Measurements on Ba2SiO4 (Pnma) find a volume of 15.84 Å³/atom (diffraction). According to MACE-MPA-0 (machine-learned potential), orthorhombic Ba2SiO4 has a cell volume per atom of 16.7 Å³ per atom.
In experiments on Ba2CuSi2O7 (P-421m), the volume is 15.19 Å³/atom (diffraction). At the DFT-PBEsol level, Ba2CuSi2O7 [P-421m] shows a cell volume per atom of 15.1 Å³ per atom.
According to DFT (r2SCAN), Ba2Bi2O2Te3 [C2/m] has a cell volume per atom of 30.7 Å³ per atom.
At the rev-vdW-DF2 level, SnSi3S4Te4 [P1] shows a cell volume per atom of 29.7 Å³ per atom.
At the DFT-PBEsol level, HgIn2PbI4 [C2/m] shows a cell volume per atom of 36.0 Å³ per atom.
Measurements on CuPtBiS3 (P212121) find a volume of 20.32 Å³/atom (diffraction). At the PET-OMat-S (machine-learned potential) level, CuPtBiS3 [P212121] shows a cell volume per atom of 20.7 Å³ per atom.
At the r2SCAN+D3(BJ) level, BiSb2GaTe6 [Cm] shows a cell volume per atom of 33.0 Å³ per atom.
According to DFT-PBEsol, LaPdGe2 [Cmcm] has a cell volume per atom of 20.6 Å³ per atom.
At the MACE-MPA-0 (machine-learned potential) level, Nb4CrN5 [I4/m] shows a cell volume per atom of 10.7 Å³ per atom.
At the DFT-PBEsol level, Sc2TaNbO8 [P2] shows a cell volume per atom of 11.6 Å³ per atom.
According to r2SCAN+D3(BJ), WMoSSe3 [P2/m] has a cell volume per atom of 19.9 Å³ per atom.
At the DFT (r2SCAN) level, Mn2FePdNi2 [P4mm] shows a cell volume per atom of 12.9 Å³ per atom.
According to hybrid DFT (HSE06), Au4Li2Pd [Immm] has a cell volume per atom of 16.1 Å³ per atom.
At the hybrid DFT (HSE06) level, ordered Cd0.2Zn0.8Te [Cm] shows a cell volume per atom of 30.2 Å³ per atom.
According to MACE-MPA-0 (machine-learned potential), Fe8GaSn5Ge2 [I4/mmm] has a cell volume per atom of 14.8 Å³ per atom.
According to rev-vdW-DF2, SiTe [R-3m] has a cell volume per atom of 26.3 Å³ per atom.
At the r2SCAN+D3(BJ) level, Hf2TiTaS2Te5Se [Pm] shows a cell volume per atom of 26.6 Å³ per atom.
At the DFT (r2SCAN) level, Ni3Cu2Al3 [P-1] shows a cell volume per atom of 11.8 Å³ per atom.
According to DFT-PBEsol, AcLaS4 [Cm] has a cell volume per atom of 26.0 Å³ per atom.
According to DFT (r2SCAN), Ti2MoCoIr2Si3 [Amm2] has a cell volume per atom of 13.8 Å³ per atom.
According to PET-OMat-S (machine-learned potential), MgIrCoAl [F-43m] has a cell volume per atom of 13.5 Å³ per atom.
According to r2SCAN+SOC, ZrMoSi [Pnma] has a cell volume per atom of 16.9 Å³ per atom.
According to MACE-MPA-0 (machine-learned potential), Ni2ZnSn3Pb [Cm] has a cell volume per atom of 20.9 Å³ per atom.
According to DFT-PBEsol, Ca5In [P-1] has a cell volume per atom of 35.7 Å³ per atom.